Simulation summary

Ba₃Hf₂O₉Sn (space group P4/mmm, tetragonal) (P = 1.5 GPa) was studied in HSE06@PBE, where its computed E_gap equals 4.39 eV.
Within HSE06, Au₂Ru₃Sc₆ (space group Immm, orthorhombic) is found to have a computed E_gap of 0.00 eV.
Within AM05, CoIrO₆Pb (space group P3̄1m, trigonal) (remark: doubtful: it includes the strain energy of another functional's geometry) is found to have a configurational energy (P312 ordering taken as zero) of 56.50 meV/atom.
Within TPSS, HfO₃ (space group Cmcm, orthorhombic) (+1% (010) biaxial strain) is found to have an average electron effective mass of 1.01 m_e.
Within revTPSS, CuGaS₂ (space group R3̄m, rhombohedral) is found to have a computed E_gap of 0.66 eV. Measurements on CuGaS2 (I-42d) find a band gap of 2.43 eV.
GaInMo₂O₈ (space group Imm2, orthorhombic) (+3% shear deformation between [001] and [010]) was studied in HSE06, where its magnetic moment per atom equals 0.17 μ_B/atom.
Within LDA, C₄H₃F₂N (space group Pbca, orthorhombic) (remark: doubtful) is found to have an orientationally averaged effective hole mass (harmonic average) of 2.502 m_e.
Within PET-OMat-S (machine-learned potential), FeTe₆Ti₃ (space group R3̄, rhombohedral) is found to have a C44 of 43.89 GPa, a Poisson's ratio from the Hill-averaged bulk and shear moduli of 0.210, a polycrystalline longitudinal sound velocity of 3.711 km s⁻¹, a speed of sound (shear waves, polycrystal) of 2.249 km s⁻¹ and a θD from the mean sound velocity of 255.3 K.
W2Fe6SiGe3 (space group I4mm) was studied in PBEsol, where its E_form equals -0.16 eV atom⁻¹.
Within r2SCAN, brownmillerite Sr2In2O5 (space group Ima2) (-1.6% biaxial strain in the (100) plane) is found to have a volume per atom of 15.5 Å^3/atom. As measured, unstrained Sr2In2O5 (Ima2) has a volume of 15.46 Å³/atom (diffraction).
Within SevenNet-l3i5 (machine-learned potential), Al₂Co₂FePtTi₂ (space group P4̄m2, tetragonal) is found to have a bulk modulus B of 183 GPa.
Hf3Ga3Al2 (space group Pmmm) was studied in HSEsol, where its computed E_gap equals 0.00 eV.
InAlB2N4 (space group P3m1) was studied in PBEsol (remark: doubtful), where its ε(0) equals 13.3.
Within SevenNet-0 (machine-learned potential), Co₂FeGa (space group P4/mmm, tetragonal) is found to have a Voigt–Reuss–Hill shear modulus of 61.68 GPa, an isotropic Young's modulus in the Voigt–Reuss–Hill (VRH) scheme of 162.0 GPa, a C11 of 239.0 GPa, a C12 of 59.15 GPa, a C13 of 131.9 GPa and a C33 of 182.6 GPa.
Within PBEsol+SOC, Al₄Co₂IrPt (space group R3̄m, rhombohedral) is found to have a magnetic moment per atom of 0.18 μ_B/atom.
Within PBEsol, MoCo4Al5 (space group P4/mmm) is found to have a bulk modulus B of 192 GPa.
AlGa₃Se₃Te (space group P3m1, trigonal) (+1% (0001) biaxial strain) was studied in rev-vdW-DF2, where its energy relative to the unstrained structure equals 1.462 meV/atom and its ⟨σ∥⟩ (tension positive) equals 0.942 GPa.
Within WC, GeInNaS₄ (space group I4̄, tetragonal) is found to have an average electron effective mass of 0.39 m_e.
Mg3Cd2ZnS6 (space group P-4m2) was studied in PBEsol, where its orientationally averaged effective hole mass (harmonic average) equals 0.509 m_e.
AlAuLiSc (space group F4̄3m, cubic) was studied in HSE06, where its E_form equals -0.71 eV atom⁻¹.
AlGaO₇Zn₄ (space group P6₃/mmc, hexagonal) was studied in PBEsol, where its Voigt–Reuss–Hill shear modulus equals 48.50 GPa, its isotropic Young's modulus in the Voigt–Reuss–Hill (VRH) scheme equals 132.8 GPa, its C11 equals 233.9 GPa, its C12 equals 159.6 GPa and its C13 equals 110.0 GPa.
ZnPbHg4S2Se4 (space group Cm) was studied in PBEsol, where its average electron effective mass equals 0.24 m_e.
Within optPBE-vdW, In5AlP4Sb2 (space group Cm) is found to have an E_form of -0.19 eV atom⁻¹.
Within SevenNet-l3i5 (machine-learned potential), Al₅GaP₆ (space group P31m, trigonal) ([112̄0] axis strained uniaxially by +1%) is found to have a volume per atom of 21.0 Å^3/atom.
ordered SnS₀.₅Se₁.₅ (space group Cm, monoclinic) was studied in rVV10 (remark: without LO-TO splitting), where its top zone-centre optical mode equals 327 cm⁻¹.
CaF₆Sn (space group Fm3̄m, cubic) was studied in OFR2, where its volume per atom equals 18.6 Å^3/atom.
Within r2SCAN, Zr2N2Te (space group P-3m1) (+0.75% uniaxial strain along [11-20]) is found to have a mean ε_trans of -0.232 %.
Within rev-vdW-DF2, SbSiTe₃ (space group Cm, monoclinic) (Cm ordered phase, 63% dissimilar pairs) is found to have an E_form of -0.01 eV atom⁻¹.
Within SevenNet-l3i5 (machine-learned potential), monoclinic Co₂NiSe₄ (space group C2/m, monoclinic) is found to have a volume per atom of 16.5 Å^3/atom.
Ti2In (space group Cmcm) was studied in rev-vdW-DF2, where its near-Fermi-level density of states (DOS, window half-width ≈ 0.2 eV) equals 1.059 states/eV per atom.
Within PET-OMat-S (machine-learned potential), uranium(VI) oxide (space group P6/mmm, hexagonal) is found to have a bulk modulus B of 206 GPa.
C6H4ClNO2 (space group P1) (at 2 GPa) was studied in PET-OMat-S+D3(BJ) (machine-learned potential), where its lowest zone-center optical phonon frequency (negative if imaginary) equals 66.19 cm⁻¹.